First-principles data

| Crystal | Space group | Method | Mean atomic volume [Å^3/atom] | measured |
|---|---|---|---|---|
| MnScGaS4 | Imma | r2SCAN | 20.1 | - |
| F1 O2 Rb1 S1 | P2₁/m, no. 11 | r2SCAN+rVV10 | 18.4 | volume = 19.16 Å³/atom (diffraction) |
| Cd1 Mn1 O6 Sn2 | R3, no. 146 | r2SCAN | 12.5 | - |
| N2 O3 Ti3 | Cmcm, no. 63 | r2SCAN+U | 11.5 | - |
| RaV13O18 | P1 | r2SCAN+U | 10.9 | - |
| RaGeO3 | R-3m | r2SCAN | 13.7 | - |
| Mn3 O6 Te1 | R-3, no. 148 | r2SCAN | 12.0 | volume = 12.11 Å³/atom (293 K, diffraction) |
| Mg3 Na1 O4 Rb1 | Cm, no. 8 | r2SCAN | 13.8 | - |
| Au1 Pt2 Zn1 | P4/mmm, no. 123 | r2SCAN | 15.3 | - |
| Co8 Fe4 Ga3 Ge1 | Pm-3m, no. 221 | r2SCAN | 11.4 | - |
| Gd6 O12 Te1 | R-3, no. 148 | r2SCAN | 14.2 | - |
| SrCaAl4 | F-43m | r2SCAN | 22.4 | - |
| Cu2 Te3 Zr1 | C2/m, no. 12 | rev-vdW-DF2 | 24.9 | - |
| sulvanite-type Cu3TaS4 | P-43m | HSE06 | 21.7 | - |
| In8 Ir1 Li2 | P4/mmm, no. 123 | r2SCAN | 22.5 | - |
| Ca1 N1 Ni1 | P4₂/mmc, no. 131 | r2SCAN | 14.6 | volume = 14.98 Å³/atom (diffraction) |
| Nb4NiGe | P4/mcc | r2SCAN+rVV10 | 16.2 | - |
| Cu1 In1 Sc1 | P6₃/mmc, no. 194 | r2SCAN | 18.7 | - |
| BaNb2O6 | Pmma | r2SCAN | 14.1 | BaNb2O6 (P21/c): volume = 13.86 Å³/atom (diffraction) |
| LaMnSbO | P4/nmm | r2SCAN | 21.7 | - |
| O6 Sc2 Se1 | P2₁2₁2₁, no. 19 | r2SCAN | 10.7 | - |
| TaNb4Sb2 | I4/mmm | r2SCAN+rVV10 | 19.7 | - |
| In2 Sb2 Se5 | P-3m1, no. 164 | r2SCAN+rVV10 | 26.1 | - |
| CuMg2AlSe4 | I-42m | r2SCAN | 23.8 | - |
| hexagonal ZnTiO₃ | - | r2SCAN+U | 10.3 | - |
| N1 Pt1 Ti3 | R-3c, no. 167 | r2SCAN+rVV10 | 13.5 | - |
| TaWO5 | C2/c | r2SCAN+U | 12.2 | - |
| Cd1 Mg1 P4 Si2 | I-4, no. 82 | r2SCAN | 21.0 | - |
| Co1 La1 N1 Si1 | P4/nmm, no. 129 | r2SCAN | 17.8 | - |
| Cr1 Ge1 Li1 O4 | Imma, no. 74 | r2SCAN | 9.9 | - |
| LaZnSbO | P4/nmm | r2SCAN | 21.4 | - |
| Ca1 Ru3 Ta2 | P-3m1, no. 164 | r2SCAN | 16.4 | - |